Formula; Symmetry; Case; Theory; Remark; Volume per atom [Å³/atom]; experiment
YScTe4; C2/c; -; PBEsol; -; 27; -
C₄H₈N₃O₄As; P1; at p = 2 GPa; r²SCAN+D3(BJ); -; 9; -
Cd₂SrAs₂; P3̄m1; uniaxial strain ε = +0.8% along [0001]; TPSS; -; 26; -
TeO3; R-3c; -; PET-OMAD-S (machine-learned potential); -; 12; volume 11.27 Å³/atom (diffraction)
HfAg₃NaS₄; Imm2; -; r2SCAN; -; 26; -
boron monoselenide (BSe); F4̄3m; -; rev-vdW-DF2; -; 15; -
plutonium(III) fluoride (PuF₃); P6₃/mmc; uniaxial strain ε = +0.8% along [112̄0]; PET-OMat-S (machine-learned potential); -; 14; -
Cd₂SeTe; P4/nmm; -; rev-vdW-DF2; doubtful: two programs disagree under rev-vdW-DF2; 25; -
Pd₅Ti₃; P4/mmm; uniaxial strain ε = -2.4% along [100]; EAM (force field); -; 16; -
In₄IrHf₅; P4/mmm; -; PBEsol; -; 20; -
alpha-AgSbS2; C2/c; -2.4% biaxial strain in the (100) plane; PBEsol; -; 22; unstrained AgSbS2 (C2/c): volume 23.17 Å³/atom (diffraction)
tetragonal yttrium orthoniobate; -; at p = 2 GPa; HSE06; -; 12; YNbO4 (C2/c) at ambient pressure: volume 12.22 Å³/atom (diffraction)
CdZnRu₄Y₆; P4/mmm; -; PET-MAD-S 1.6 (machine-learned potential); -; 21; -
Pb₂Li₂Se₃; C2/m; -; LDA; -; 23; -
PdNb₅TiTa; Immm; uniaxial strain ε = -1.2% along [100]; r2SCAN; -; 17; -
Hf4MoSe8Te2; P3m1; -; r²SCAN+rVV10; -; 25; -